Fe3Co2Ni7 (Pmm2, #25), (001) plane strained biaxially by +3.6%, remaining dimensions unchanged / MACE-MPA-0 (machine-learned potential) / energy relative to the unstrained cell 34.73 meV/atom / mean in-plane stress, positive in tension 12.74 GPa
WMo3SeTe7 (Pm, #6), uniaxial [100] strain of +0.5% / PBE+D3(BJ) / longest distance from Se to its first shell of neighbours 2.679 Å / mean transverse strain -0.170 %
NbCrGe (P-62m), +1.5% uniaxial strain along [0001] / PBEsol / mean transverse strain -0.509 %
CoPd (P3m1, #156), moments aligned ferromagnetically / r²SCAN / magnetic moment 1.09 μB per atom; vs lab value: CoPd (phase not stated): saturation moment per atom 1.16 μB
Zn4S3Se (P3m1, #156), uniaxial [11-20] strain of -2% / Stillinger-Weber (force field) / volume 20.5 Å³ per atom
HfNbN2 (P3m1), on the lattice of TaNbN2 / LAK / theoretical band gap 0.00 eV
Li2IBr (P4/mmm, #123) / r²SCAN / formation energy -1.64 eV per atom
Nb2Si4C5 (R-3m, #166) / rVV10 / volume 11.6 Å³ per atom
GeSi3 (Cm, #8) / PBEsol / volume 20.6 Å³ per atom
δ′-dititanium nitride (I41/amd, #141), biaxial ε∥ = -1.5%, (001) plane / PBEsol / density of states at the Fermi level 0.363 states/eV per atom / energy relative to the unstrained cell 8.773 meV/atom / mean in-plane stress, positive in tension -8.010 GPa
cubic cesium lead fluoride, biaxial ε∥ = +1.5%, (001) plane / PBE+D3(BJ) / energy relative to the unstrained cell 2.241 meV/atom / mean in-plane stress, positive in tension 1.320 GPa
TaNbRu2 (I4/mmm, #139), at p = 10 GPa / PBE / lattice constant a 4.275 Å / lattice constant c 6.734 Å / density 12.85 g/cm³ / mean distance to the nearest neighbour 2.721 Å / shortest distance from Nb to its first shell of neighbours 2.721 Å / longest distance from Nb to its first shell of neighbours 3.367 Å
Sc3Al2N5 (Immm, #71) / PBEsol / volume 10.1 Å³ per atom
Be2ZnCdO4 (Pm, #6), uniaxial [100] strain of -1.5% / MACE-MPA-0 (machine-learned potential) / energy relative to the unstrained cell 1.076 meV/atom / uniaxial stress, positive in tension -2.295 GPa
VWS2Se2 (P-6m2, #187), fixed TaWS2Se2 cell / PBE+D3(BJ) / density of states within about 0.2 eV of the Fermi level 0.400 states/eV per atom / spin polarisation near the Fermi level -50.92 % / largest spin moment on one atom 0.727 μB
Sn3PtS8 (R-3m, #166) / PET-OMAD-S (machine-learned potential) / lowest optical phonon at the zone centre (negative if imaginary) 53.99 cm⁻¹
Hf2SnSiO8 (I-4m2, #119), biaxial ε∥ = +1%, (001) plane / r²SCAN / theoretical band gap 4.13 eV
ruthenium disulfide (P63/mmc, #194) / LDA / theoretical band gap 0.00 eV; vs lab value: RuS2 (Pa-3): band gap 1.3 eV (single crystal, optical)
Ti2AlC MAX phase (P63/mmc, #194), at p = 12 GPa / LDA / volume 12.5 Å³ per atom
Pb3S2Se (P-3m1) / PBEsol (remark: without LO-TO splitting) / highest zone-center phonon 229 cm⁻¹
CdZn3S2Te2 (P-4m2, #115), biaxial ε∥ = -1.6%, (001) plane / PBE / energy relative to the unstrained cell 3.091 meV/atom / mean in-plane stress, positive in tension -1.067 GPa
Hf2Ti2VSi3 (Pm, #6) / PBE / formation energy -0.50 eV per atom
γ-molybdenum monocarbide / LDA / density of states within about 0.2 eV of the Fermi level 0.209 states/eV per atom / mean Fermi velocity 5.757 10⁵ m/s
TaW3S8 (P-6m2, #187) / GFN1-xTB (tight binding) / theoretical band gap 0.00 eV